Compound  Space group  Case  Functional  Remark  Result  lab value
Co₂P₂Ta  P3̄m1  -  PBEsol  -  electronic density of states near the Fermi level (within about 0.2 eV) 0.531 states/eV per atom; polycrystalline shear modulus in the Voigt-Reuss-Hill approximation 100.7 GPa; E_Hill 263.8 GPa; elastic stiffness constant C11 350.0 GPa; elastic stiffness constant C12 168.9 GPa; elastic stiffness constant C13 170.8 GPa  -
CsSe₃V  C222₁  -  r2SCAN  -  wavenumber of the lowest-lying optical phonon at the Brillouin zone centre (negative if imaginary) 33.58 cm⁻¹  -
Hf2VSe4Te2  P3m1  on the lattice of Hf2SnSe4Te2  rVV10+SOC  -  electronic density of states near the Fermi level (within about 0.2 eV) 0.424 states/eV per atom; highest spin moment of any atom 1.512 Bohr magnetons; maximum absolute local orbital moment 0.040 Bohr magnetons  -
AsGaIn₂N₂  P3m1  +1.5% shear strain between [1-100] and [11-20]  MACE-MPA-0 (machine-learned potential)  -  E(ε) − E(0) 0.541 meV per atom; shear component of the stress tensor 0.631 GPa  -
Na₂Se₅  C2/m  -  PBEsol  -  bulk modulus K 29 GPa  -
CaCoOS  Cmc2₁  -  r2SCAN  -  computed band gap Eg 1.24 eV  -
Ge₃RhSr  I4mm  at 2.5 GPa  r2SCAN  -  a-axis length 4.416 Å; lattice parameter c 10.05 Å; density ρ 6.918 g/cm3; average nearest-neighbor distance ⟨dNN⟩ 2.593 Å; shortest Ge–neighbor distance in the first coordination shell 2.407 Å; longest Ge bond length in the first coordination shell 2.705 Å  -
AuCs₃I₂  I4/mmm  -  r2SCAN-L  -  hole eff. mass (directional harmonic avg.) 1.458 m_e  -
TiPdNiGa  F-43m  -  HSE06  -  wavenumber of the lowest-lying optical phonon at the Brillouin zone centre (negative if imaginary) 65.24 cm⁻¹  -
LiHTe  Ama2  -  r2SCAN  -  hole eff. mass (directional harmonic avg.) 0.643 m_e  -
NaTe  C2/m  -  PBEsol  without LO-TO splitting  maximum zone-center phonon frequency (no LO-TO splitting) 175 cm⁻¹  -
Al₄H₄SSe₃  P1  -  r2SCAN  doubtful  hole eff. mass (directional harmonic avg.) 2.489 m_e  -
Al₃C₂GaO₂  Fmm2  -0.8% uniaxial strain along [010]  PBEsol  doubtful  mean electronic dielectric constant ε∞ 5.806; orientationally averaged refractive index in the long-wavelength limit 2.410  -
Heusler Co₂GaMn  -  +4.5% uniaxial strain along [111], other dimensions held  WC  -  computed band gap Eg 0.00 eV  unstrained Co2GaMn (Fm-3m): band gap = 0 eV (a metal, no gap)
Be3CdZn2Se6  P3m1  -  PET-OMat-S (machine-learned potential)  -  bulk modulus K 60 GPa  -
O₄Pb₂Ta  I4/mmm  at 2 GPa  HSE12  -  electronic density of states near the Fermi level (within about 0.2 eV) 0.340 states/eV per atom  -